First-principles data

| Compound | Symmetry | Case | observed | Method | Remark | Result |
|---|---|---|---|---|---|---|
| SiH₂Br₂ | C2/c, no. 15 | at 6 gigapascals | - | PBEsol+D3(BJ) | - | hole mass (harmonic mean over directions) 1.287 m_e |
| SrCu₂O₂ | I4₁/amd, no. 141 | under biaxial strain of +2% in the (100) plane, other dimensions fixed | - | DFT-PBEsol | - | hole mass (harmonic mean over directions) 0.762 m_e; energy relative to the unstrained cell 7.432 meV/atom; mean in-plane stress, positive in tension 4.167 GPa |
| KNbO3 | Pm-3m | - | - | DFT-HSE06 | doubtful | hole mass (harmonic mean over directions) 1.383 m_e |
| Ga2AlAs3 | Cm | - | - | mBJ | - | hole mass (harmonic mean over directions) 0.218 m_e |
| cesium uranyl chloride (Cs₂UO₂Cl₄) | C2/m, no. 12 | ε_biax = +2.25% in the (001) plane | - | MGGAC | doubtful | hole mass (harmonic mean over directions) 5.610 m_e |
| wurtzite lithium bromide | - | at 3 gigapascals | - | DFT-r2SCAN | - | hole mass (harmonic mean over directions) 1.021 m_e |
| HfPdPb | F4̄3m, no. 216 | - | - | DFT (LDA) | - | hole mass (harmonic mean over directions) 0.429 m_e; shear modulus (Hill average) 56.75 GPa; Young's modulus (Hill average) 149.6 GPa; elastic constant C11 199.6 GPa; elastic constant C12 106.0 GPa |
| carbon dioxide phase III | - | at 6 gigapascals | - | mBJ | - | hole mass (harmonic mean over directions) 2.774 m_e |
| Sr₃ZrTi₂O₉ | Cmmm, no. 65 | at 6 gigapascals | - | WC | - | hole mass (harmonic mean over directions) 1.262 m_e |
| C6H2F4O2 | P21/c | at 1.5 GPa | - | r2SCAN+rVV10 | doubtful | hole mass (harmonic mean over directions) 5.894 m_e |
| Mg3CdZn3O7 | R3m | - | - | DFT-PBEsol | - | hole mass (harmonic mean over directions) 0.599 m_e |
| carbon disulfide (CS₂) | Pnma, no. 62 | - | - | r2SCAN+rVV10 | - | hole mass (harmonic mean over directions) 2.202 m_e |
| Sr₂TeSe₂ | I4/mmm, no. 139 | at 3 gigapascals | - | vdW-DF-cx | - | hole mass (harmonic mean over directions) 0.472 m_e |
| tungsten diselenide (WSe₂) | P6̄m2, no. 187 | ε_biax = +1.5% in the (0001) plane | WSe2 (2H (Bernal-stacked) bilayer, P63/mmc): hole mass 0.38 m_e (few layers, 2 layers, scanning SET compressibility) | rev-vdW-DF2 | - | hole mass (harmonic mean over directions) 0.895 m_e; energy relative to the unstrained cell 6.141 meV/atom; mean in-plane stress, positive in tension 3.086 GPa |
| ε-tellurium tetraiodide | - | under biaxial strain of +2.4% in the (001) plane, other dimensions fixed | - | rev-vdW-DF2 | - | hole mass (harmonic mean over directions) 1.567 m_e; energy relative to the unstrained cell 3.238 meV/atom; mean in-plane stress, positive in tension 0.510 GPa |
| CsKPdSi₂ | P3m1, no. 156 | fixed CsRbPdSi₂ cell | - | DFT-HSE06 | doubtful | hole mass (harmonic mean over directions) 0.550 m_e |
| sulfur (S) | P3₂21, no. 154 | at 0.5 gigapascals | - | rev-vdW-DF2 | - | hole mass (harmonic mean over directions) 1.484 m_e |
| NaGaS₂ | I4̄2d, no. 122 | - | - | DFT-PBEsol | - | hole mass (harmonic mean over directions) 0.618 m_e; shear modulus (Hill average) 11.12 GPa; Young's modulus (Hill average) 30.24 GPa; elastic constant C11 79.27 GPa; elastic constant C12 29.79 GPa |
| 3R-copper indium oxide | - | shear strain of +3% between the [11̄00] and [112̄0] directions | - | DFT-HSE06 | doubtful | hole mass (harmonic mean over directions) 2.219 m_e |
| beta-gallium(III) selenide | - | shear strain of +5.4% between the [100] and [010] directions | - | DFT-r2SCAN | - | hole mass (harmonic mean over directions) 0.400 m_e; energy relative to the unstrained cell 5.910 meV/atom; shear stress 1.385 GPa |
| Hg₂GaAlCl₄ | Cm, no. 8 | - | - | LMBJ | - | hole mass (harmonic mean over directions) 0.184 m_e |
| C₁₂H₁₀CuN₁₂ | P1̄, no. 2 | ε_biax = +0.75% in the (001) plane | - | rVV10 | doubtful | hole mass (harmonic mean over directions) 3.914 m_e |
| Nb₂MoO₈ | Cmm2, no. 35 | ε_biax = +3% in the (001) plane | - | DFT-PBEsol | - | hole mass (harmonic mean over directions) 2.504 m_e; mean in-plane stress, positive in tension 13.30 GPa |
| K2CdSi | Cmcm | - | - | MVS | - | hole mass (harmonic mean over directions) 0.898 m_e |